Calculated properties

According to SCAN, InH2F [P4/mmm] has a density of states N(E) averaged over approximately E_F ± 0.2 eV of 0.058 states/eV per atom. According to GGA-PBEsol, HfCoNiSi2 (hafnium cobalt nickel silicide) [I-4m2] has a lattice constant a of 3.688 angstrom, a length of lattice vector c of 9.630 angstrom, a crystallographic density D_x of 8.935 g/cm3, a nearest-neighbor distance averaged over all atoms of 2.356 angstrom, a shortest Co–X distance (X in the first shell) of 2.233 angstrom and a largest Co–ligand distance in the first coordination shell of 2.233 angstrom. At the GLLB-SC level, Pb2ZrTiO6 (lead zirconate titanate 50/50) [P4mm] ((100) biaxial strain, ε = -1%) (remark: doubtful) shows an electron effective mass of 0.45 m_e. At the GGA-PBEsol level, HfO2 (hafnium(IV) oxide) [Pca21] ([010] axis strained uniaxially by -1.6%) (remark: without LO-TO splitting) shows a highest phonon wavenumber at q = 0 (without LO–TO splitting) of 749 1/cm. As measured, unstrained HfO2 (P21/c) has a highest zone-centre phonon of 773 cm⁻¹ (Raman scattering). At the GGA-PBE level, the Co-Ni-In compound Co2Ni11In9 [C2/m] shows a formation energy per atom of -0.06 eV per atom. At the SevenNet-0 (machine-learned potential) level, PtNiSi (platinum nickel silicide) [F-43m] (biaxially strained by +3% in the (110) plane, cell otherwise fixed) shows a total energy per atom referenced to zero strain of 28.02 meV/atom and a mean biaxial stress (tension positive) of 9.741 GPa. According to GGA-PBE, rutile ZnF2 [P42/mnm] has a crystallographic density D_x of 4.673 g/cm3, a nearest-neighbor distance averaged over all atoms of 2.067 angstrom, a lattice constant a of 4.803 angstrom, a length of lattice vector c of 3.185 angstrom and an average of the 6 shortest interatomic distances from the Zn site of 2.072 angstrom. In the lab, it shows a density of 4.9 g/cm³ (tetragonal) and a = 4.703, c = 3.133 Å (tetragonal). According to TPSS, Hf3ZrN4 [Pm-3m] has a density of states N(E) averaged over approximately E_F ± 0.2 eV of 0.317 states/eV per atom.